Simulation summary

ZnWO4 [P2/c] | SevenNet-l3i5 (machine-learned potential) | volume per atom 11.6 Å³/atom; vs experimental value: volume 11.03 Å³/atom (diffraction)
SnGe₂S₄O₂ [P1] | DFT (PBE) | volume per atom 22.8 Å³/atom
Mg₃SSe₂ [I4̄m2] | SevenNet-l3i5+D3(BJ) (machine-learned potential) | volume per atom 24.6 Å³/atom
Sc₂AlBP₄ [Cm] | r2SCAN meta-GGA | volume per atom 19.3 Å³/atom
ScCoSn [Fmmm] | SevenNet-0 (machine-learned potential) (remark: doubtful: it relaxed to a cell whose proportions differ from the given one's by over 8%) | volume per atom 17.9 Å³/atom
chalcopyrite CuAlS₂ | DFT (PBE) | volume per atom 18.8 Å³/atom; vs experimental value: volume 18.38 Å³/atom (diffraction)
δ-WN [P-6m2] | DFT (PBE) | volume per atom 10.4 Å³/atom; vs experimental value: volume 10.23 Å³/atom (diffraction)
Pb₆TeS₂Se₃ [Cm] | revTPSS | volume per atom 29.2 Å³/atom
TiReSi [P6̄2m] | DFT (PBEsol) | volume per atom 14.1 Å³/atom
In₃PAsSb [Cm] | PET-MAD-S 1.6 (machine-learned potential) | volume per atom 29.4 Å³/atom
SnPbSi₄Ge₆ [P1] | DFT (PBEsol) | volume per atom 23.9 Å³/atom
Na₅Cl₃Br₂ [C2/m] | MACE-MPA-0+D3(BJ) (machine-learned potential) | volume per atom 23.4 Å³/atom
Ca₂AgGe [Amm2] | DFT (PBEsol) | volume per atom 24.8 Å³/atom
Rb₂BrI [P4/mmm] | revPBE | volume per atom 45.0 Å³/atom
Ti₂GeO₆ [C222] | vdW-DF-cx | volume per atom 18.7 Å³/atom
TaWGe2Si2 [C2/m] | MACE-MPA-0 (machine-learned potential) | volume per atom 14.9 Å³/atom
TaNb₅C₂N₄ [Cm] | PET-OMat-S (machine-learned potential) | volume per atom 11.9 Å³/atom
TaTe₄ [P4/mcc] | DFT (PBE) | volume per atom 30.5 Å³/atom; vs experimental value: TaTe4 (P4cc): volume 28.89 Å³/atom (diffraction)
KNaNiF₆ [F4̄3m] | PET-MAD-S 1.6 (machine-learned potential) | volume per atom 13.3 Å³/atom
MgZn₄SeTe₄ [Imm2] | DFT (PBE) | volume per atom 29.2 Å³/atom
HfSnS₄ [I4̄m2] | DFT (PBEsol) | volume per atom 25.7 Å³/atom
TiSi₂O₆ [C2] | DFT (PBE) | volume per atom 15.3 Å³/atom
LiCa₃MgB₃N₆ [R3̄m] | DFT (PBEsol) | volume per atom 11.8 Å³/atom
AlP [R3̄m] | PET-OMAD-S (machine-learned potential) | volume per atom 21.0 Å³/atom
CdCl₂ [R3̄m] | CHGNet 0.3.0+D3(BJ) (machine-learned potential) | volume per atom 25.9 Å³/atom; vs experimental value: volume 24.94 Å³/atom (diffraction)
alpha-LiGaO₂ [R3̄m] | DFT (PBE) | volume per atom 9.2 Å³/atom; vs experimental value: LiGaO2 (Pna21): volume 10.75 Å³/atom (diffraction)
LiSr4GaAs4 [Cm] | DFT (PBE) | volume per atom 28.2 Å³/atom
Al₅P₂As₃ [R3m] | DFT (PBE) | volume per atom 22.4 Å³/atom
fluorite-type CoSi2 [Fm-3m] | DFT (PBE) | volume per atom 12.8 Å³/atom; vs experimental value: volume 12.87 Å³/atom (diffraction)
SiGeC₂ [Cm] | GFN1-xTB (tight binding) | volume per atom 11.8 Å³/atom
Si₂SnGe [P4/mmm] | DFT (PBE) | volume per atom 20.5 Å³/atom
MgZnO₂ [P3m1] | CHGNet 0.3.0 (machine-learned potential) | volume per atom 12.3 Å³/atom